Calculated properties

TlTiWO5F (Ima2, No. 46) by r2SCANh -> formation energy per atom -2.57 eV per atom
Sr2OI2 (Ibam) by an estimate of Ce³⁺'s light (PBEsol ΔSCF and a learned potential's force constants, scaled to measurement) -> estimated Ce³⁺ 5d→4f emission energy 2.85 eV
CaYO(BO3) (Pnma) by an estimate of Ce³⁺'s light (r2SCAN+U ΔSCF and a learned potential's force constants, scaled to measurement) -> estimated Ce³⁺ 5d→4f emission energy 2.56 eV
SO2 (Aea2, No. 41) by r2SCAN+rVV10 -> mean atomic volume 17.0 A^3/atom; vs experiment: volume = 18.45 Å³/atom (143 K, diffraction)
lanthanum nickel antimonide La2NiSb2 (P63/mmc, No. 194) by r2SCAN meta-GGA -> net magnetization 0.00 μ_B/atom
gallium bismuth phosphide Ga2BiP (P-4m2, No. 115) by r2SCAN+rVV10 -> elongation of the equilibrium crystal shape 1, Wulff shape flatness 1.08, dominant facet family's share of the equilibrium crystal shape (ECS) area 55 %, average surface energy γ_avg of the Wulff particle 0.57 J m⁻², formation energy of a 5 nm nanoparticle -0.020 eV per atom, Wulff shape sphericity Ψ 0.94
thallium gold selenide Tl4Au6Se5 (P31m, No. 157) by r2SCANh -> calculated bandgap 1.73 eV
SrCaInN (Cmcm) by HSE06 hybrid DFT -> calculated bandgap 0.00 eV
lead niobium oxide PbNb2O6 (C2/c, No. 15) by HSE06 (on a learned potential's structures, which DFT didn't relax again where its forces were small, with any size correction from that potential's own relaxations, and in HSE06's lattice) -> HSE06 diffusion barrier for interstitial copper along the most favourable path 0.725 eV
intermetallic Co2Ni5 (201) (C2/c, No. 15) by r2SCAN meta-GGA -> electron work function 5.00 eV
titanium tantalum silicide TiTaSi (I4/mmm, No. 139) by r2SCAN meta-GGA -> max. atomic moment 0.33 μ_B, μ_0M_s 0.00 T, absolute value of the spin polarization at EF 0.00 %, E(lowest non-FM order) − E(FM) -8 meV per magnetic atom
WC-type ZrS (P-6m2), (10-11) surface by r2SCAN meta-GGA -> surface energy per unit area 1.64 J m⁻²